Simulation summary

Task: estimate the DFT (PBEsol) result for Ga₆AsSb₅ [Cm, monoclinic] (under biaxial strain of +0.5% in the (001) plane).
Answer: mean atomic volume 28 Å^3/atom

Q: What does DFT-LDA give for CaCo₂SnO₆ [R32, rhombohedral] (under 6 GPa)?
A: The mean atomic volume is 9 Å^3/atom.

Task: estimate the DFT (PBEsol) result for Ga3Al [P4/mmm].
Answer: mean atomic volume 17 Å^3/atom

Q: What does Stillinger-Weber (force field) give for ordered Cd₀.₈Hg₀.₂S [P3m1, trigonal] (P3m1 atomic arrangement with 10% mixed pairs)?
A: The mean atomic volume is 25 Å^3/atom.

Task: estimate the DFT (PBEsol) result for BaAg₂Ga [R3̄m, rhombohedral] (under biaxial strain of +0.5% in the (0001) plane).
Answer: mean atomic volume 26 Å^3/atom

Q: What does DFT (PBEsol) give for ordered Ge₀.₅Si₀.₅O₂ [Cmmm, orthorhombic] (uniaxial strain ∥ [001]: +1%)?
A: The mean atomic volume is 9 Å^3/atom.

Q: What does PET-MAD-S 1.6 (machine-learned potential) give for PtPdSi₂ [Pmc2₁, orthorhombic] (uniaxial strain ∥ [001]: +2%)?
A: The mean atomic volume is 15 Å^3/atom.

Q: What does rVV10 give for ordered SnW₀.₅Mo₀.₅S₄ [Pmm2, orthorhombic] (under biaxial strain of -1.5% in the (100) plane)?
A: The mean atomic volume is 21 Å^3/atom.

Q: What does DFT (PBEsol) give for CdZn₂O₃ [Imm2, orthorhombic] (under biaxial strain of +2% in the (001) plane)?
A: The mean atomic volume is 13 Å^3/atom.

Measurements on unstrained NiSi2 (Fm-3m) find a volume of 13.17 Å³/atom (diffraction).
Task: estimate the GFN1-xTB (tight binding) result for fluorite-type NiSi₂ (uniaxial strain ∥ [001]: -1.2%).
Answer: mean atomic volume 15 Å^3/atom

Q: What does PBE+U give for BeMn₂GeO₄ [C222₁, orthorhombic]?
A: The mean atomic volume is 13 Å^3/atom.

Q: What does PET-OMAD-S (machine-learned potential) give for ZrSi₅C₃Ge₃ [Pm, monoclinic] (under 4 GPa)?
A: The mean atomic volume is 15 Å^3/atom.

Experiment gives unstrained LiAlO2 (P41212) a volume of 10.43 Å³/atom (345 K, diffraction).
Task: estimate the PET-OMat-S (machine-learned potential) result for alpha-LiAlO₂ (under biaxial strain of +1% in the (0001) plane).
Answer: mean atomic volume 8 Å^3/atom

Experimentally, unstrained Be2C (Fm-3m) has a volume of 6.77 Å³/atom (diffraction).
Task: estimate the DFT (PBEsol) result for Be₂C [Fm3̄m, cubic] (uniaxial strain ∥ [110]: +3%).
Answer: mean atomic volume 7 Å^3/atom

Task: estimate the DFT (PBE) result for YScIn₂N₄ [Cm, monoclinic].
Answer: mean atomic volume 13 Å^3/atom

Q: What does DFT (PBEsol) give for ordered GaP₀.₅Sb₀.₂₅As₀.₂₅ [Cm, monoclinic] (under biaxial strain of +1.2% in the (001) plane)?
A: The mean atomic volume is 23 Å^3/atom.